Task: estimate the MACE-MPA-0 (machine-learned potential) result for Mo4CrMn3 [P4/mmm] (+3% isotropic strain within the (001) plane).
Answer: average volume per atom 14 Å³ per atom

Task: estimate the LAK result for LaSb2O4Cl [P4/mmm].
Answer: average volume per atom 17 Å³ per atom

Task: estimate the MACE-MPA-0 (machine-learned potential) result for Ca2Cu2ZnO2S2 [I4/mmm].
Answer: average volume per atom 15 Å³ per atom

Task: estimate the r²SCAN result for CsMnFeO6 [P-31m] (at the lattice parameters of CsMnOsO6).
Answer: computed band gap 0.0 eV

Task: estimate the vdW-DF-cx result for FeIr8 [I4/mmm].
Answer: density of states within about 0.2 eV of the Fermi energy 0.972 states/eV per atom, spin polarization ratio near the Fermi energy 8.21 % and largest atomic spin magnetic moment 2.148 μ_B

Task: estimate the PET-OMat-S (machine-learned potential) result for Cu3IrAl8 [Pm-3m].
Answer: average volume per atom 16 Å³ per atom

Task: estimate the HSE result for CaIrNi [Imma] (remark: doubtful: the k-mesh, or the interpolation on it, may be too coarse).
Answer: density of states within about 0.2 eV of the Fermi energy 0.438 states/eV per atom

Task: estimate the OFR2 result for HfZrSn2As2 [P4mm].
Answer: density of states within about 0.2 eV of the Fermi energy 0.419 states/eV per atom

Task: estimate the GGA-PBEsol result for R-Nb2O5 [C2/m] (+1.5% isotropic strain within the (100) plane).
Answer: hole effective mass (harmonic mean over directions) 2.000 m_0, E_strain 4.295 meV per atom and average of the two in-plane principal stresses (tension taken as positive) 3.187 GPa

Task: estimate the GGA-PBEsol result for Al7N5P2 [I-4m2].
Answer: average volume per atom 13 Å³ per atom

Task: estimate the r²SCAN result for TlAgMnSnI6 [R3].
Answer: crystal density 5.439 g/cm^3, ⟨d_NN⟩ 3.009 angstrom, length of lattice vector a 7.943 angstrom, c-axis lattice parameter 20.91 angstrom and mean first-shell distance at the I site 3.125 angstrom

In the lab, NaCrS2 (R-3m) shows a volume of 17.67 Å³/atom (4 K, diffraction).
Q: What does r2SCAN-L give for NaCrS2 [P-3m1]?
A: The average volume per atom is 18 Å³ per atom.

Q: What does r2SCAN+D3(BJ) give for SnPt3Te8 [P-3m1] (+1% biaxial strain in the (0001) plane)?
A: The computed band gap is 0.0 eV.

Q: What does r2SCANh give for NaTaI6 [C2/m] (-2% isotropic strain within the (010) plane)?
A: The computed band gap is 1.7 eV.

Q: What does HSE give for SnC [P3m1]?
A: The crystal density is 6.833 g/cm^3, the ⟨d_NN⟩ is 2.176 angstrom, the length of lattice vector a is 3.555 angstrom, the c-axis lattice parameter is 40.65 angstrom and the ⟨d⟩ from the Sn site to its 4 NNs is 2.177 angstrom.

Task: estimate the r²SCAN result for AgCo4Ni3 [P3m1].
Answer: K_0 189 GPa

Q: What does r²SCAN give for Sc5InN6 [P4/mmm] (-3% isotropic strain within the (001) plane)?
A: The length of lattice vector a is 3.109 angstrom, the c-axis lattice parameter is 13.93 angstrom, the crystal density is 5.225 g/cm^3, the ⟨d_NN⟩ is 2.198 angstrom, the minimum first-shell distance around N is 2.198 angstrom and the longest N–neighbour distance in the first coordination sphere is 2.422 angstrom.

Task: estimate the rev-vdW-DF2 result for cubic V3Si.
Answer: density of states within about 0.2 eV of the Fermi energy 1.564 states/eV per atom

Q: What does r²SCAN give for kaliochalcite (KH3Cu2S2O10)?
A: The average volume per atom is 10 Å³ per atom.

Q: What does SevenNet-0 (machine-learned potential) give for TiNbCo2Si4 [P-4m2]?
A: The K_0 is 183 GPa.

Task: estimate the r2SCAN+D3(BJ) result for C2I4O2Pt2 [C2/c] (+1.6% isotropic strain within the (010) plane).
Answer: length of lattice vector a 10.83 angstrom, b-axis length 8.812 angstrom, c-axis lattice parameter 13.23 angstrom, crystal density 5.403 g/cm^3, ⟨d_NN⟩ 1.879 angstrom and minimum first-shell distance around O 1.137 angstrom

Task: estimate the r2SCAN+D3(BJ) result for SrBi2S4 [R3m] (R3m order with 10% unlike pairs).
Answer: average volume per atom 26 Å³ per atom

Task: estimate the HSE result for CsCuSe [P63/mmc] (on the lattice of TlCuSe).
Answer: computed band gap 1.9 eV

Task: estimate the GGA-PBEsol result for TaGe [P63/mmc] (remark: doubtful).
Answer: Fermi-surface average of v_F 3.752 10⁵ m/s

Q: What does LAK give for Sr4PbTe5 [I4/mmm] (remark: doubtful: it includes the strain energy of another functional's geometry)?
A: The ΔE_f is -1.6 eV atom⁻¹.

Q: What does DD-r2SCANH give for HgN4H8Cl2 [C2/m] (at the lattice parameters of ZnN4H8Cl2)?
A: The computed E_g^dir is 5.825 eV and the median optical transition energy is 12.85 eV.

Q: What does HSE give for Na2YSbTe4 [P2/m]?
A: The ΔE_f is -1.0 eV atom⁻¹.

Task: estimate the HSE result for ZnHgSi2P4 [I-4].
Answer: computed band gap 2.2 eV

Q: What does PET-OMat-S (machine-learned potential) give for TaCoNiTi [F-43m]?
A: The VRH shear modulus G is 16.07 GPa, the polycrystalline Young's modulus (Hill) is 46.78 GPa, the C11 is 191.3 GPa, the C12 is 167.9 GPa, the C44 is 19.90 GPa and the Poisson's ratio (Voigt–Reuss–Hill average) is 0.456.

Q: What does r²SCAN give for TaTiCo2 [P4/mmm] (-3% uniaxial strain along [001])?
A: The mean lateral strain ε_lat is 1.113 %.

Task: estimate the HSE result for MgHfTiO5 [Cmc21] (+2.4% (001) biaxial strain, out-of-plane dimension fixed).
Answer: computed E_g^dir 4.864 eV

Q: What does DFT-LDA give for an atomically thin sheet of AgF (biaxially strained in plane by -2%)?
A: The work function φ is 8.2 eV.